1. zinc-blende AlAs (F-43m), neutral Al-on-As antisite, 54-atom cell: LDA maximum atom-resolved spin moment 0.152 μB
2. YHoN2 (P4/mmm, #123): HSEsol maximum atom-resolved spin moment 3.972 μB
3. GeSi2N4 (Pm, #6), neutral missing Si atom (site 1 of 4), calculated in a cell of 28 atoms: PBEsol (remark: doubtful) maximum atom-resolved spin moment 0.659 μB
4. CsKBrI (Pmm2, #25), neutral missing Br atom, 32-atom supercell, +1% in-plane biaxial strain, (100)-oriented in the ordered crystal's frame: r²SCAN maximum atom-resolved spin moment 0.012 μB
5. FeNiO2 (P4/mmm): PBE maximum atom-resolved spin moment 3.750 μB, enthalpy of mixing ΔH_mix from the Fm-3m end members FeO and NiO 2.364 meV atom⁻¹
6. SnGe2SiO8 (Imm2, #44), B at the Ge position (site 2 of 2), 25% B substitution: SCAN maximum atom-resolved spin moment 0.637 μB
7. MgMnMo2N4 (P-3m1, #164), (11-20) facet, 5.7 Å slab: PBEsol (remark: doubtful) maximum atom-resolved spin moment 2.605 μB
8. MgMnTe2 (P-4m2): RPBE maximum atom-resolved spin moment 4.561 μB
9. K2NiF4 (I4/mmm, #139): PBE maximum atom-resolved spin moment 1.593 μB [lab value: ordered moment 2 μB (K2NiF4 type, for Ni)]
10. L12 FeNi3, (111) facet, 8.1 Å slab: r²SCAN maximum atom-resolved spin moment 3.188 μB
11. YTiAl2O6 (R3, #146): LDA maximum atom-resolved spin moment 0.575 μB
12. TiVO4 (Pc, #7), (010) facet, 9.1 Å slab: r²SCAN maximum atom-resolved spin moment 1.190 μB
13. Li2MnN2 (P-3m1, #164): PBEsol+U maximum atom-resolved spin moment 3.261 μB
14. Mn2PAsS6 (Cm, #8): rev-vdW-DF2 maximum atom-resolved spin moment 3.593 μB
15. H4MnO2BrCl (Cm): LDA (remark: not the ground state) maximum atom-resolved spin moment 4.793 μB
16. alpha-Sr2VO4 (I4/mmm), (001) surface, 12.6 Å film: HSE06 maximum atom-resolved spin moment 0.805 μB
17. Tl2VCS (P-6m2, #187), (11-20) facet, 3.5 Å slab: HSEsol maximum atom-resolved spin moment 1.053 μB
18. VMoO5 (P4/n, #85): r²SCAN+rVV10 maximum atom-resolved spin moment 0.648 μB [lab value: ordered moment 0.41 μB (for V, 2 K, neutron powder diffraction)]
19. orthorhombic MgSiN2, neutral missing Mg atom, calculated in a cell of 32 atoms: r²SCAN (remark: doubtful) maximum atom-resolved spin moment 0.474 μB
20. Cd3MnTe4 (Pmm2): r²SCAN maximum atom-resolved spin moment 4.394 μB
21. BC31, 2D sheet: PBEsol (remark: doubtful) maximum atom-resolved spin moment 0.016 μB
22. L12 CuNi3: WC maximum atom-resolved spin moment 0.521 μB
23. CsCl-type GdCd (Pm-3m), (110) surface, 21.0 Å film: r²SCAN maximum atom-resolved spin moment 7.413 μB
24. MnSeO4 (Cmcm): PBE maximum atom-resolved spin moment 4.064 μB [lab value: ordered moment 4.76 μB (α, NiSO4 type, for Mn, 5 K, neutron diffraction)]
25. Li2CuMo2O8 (P-1, #2): PBE+U maximum atom-resolved spin moment 0.703 μB
26. zinc-blende CdSe (F-43m), Cu substituting for Cd, 1 in 16: PBE maximum atom-resolved spin moment 0.244 μB
27. WVO4 (P-6m2, #187): HSEsol maximum atom-resolved spin moment 0.836 μB
28. CsVBr3 (P6_3/mmc, #194), (11-20) facet, 7.5 Å slab: PBEsol (remark: not the ground state) maximum atom-resolved spin moment 2.441 μB
29. BaSrLaRuO6 (R3, #146): LDA maximum atom-resolved spin moment 1.464 μB
30. Al7P3As2Sb2 (R3m), neutral Sb vacancy (site 1 of 2), 56-atom cell: r²SCAN maximum atom-resolved spin moment 0.073 μB
31. CrCl3, sheet: WC maximum atom-resolved spin moment 2.625 μB
32. NiAs-type CrTe, (11-20) facet, 10.1 Å slab: HSE06 maximum atom-resolved spin moment 3.923 μB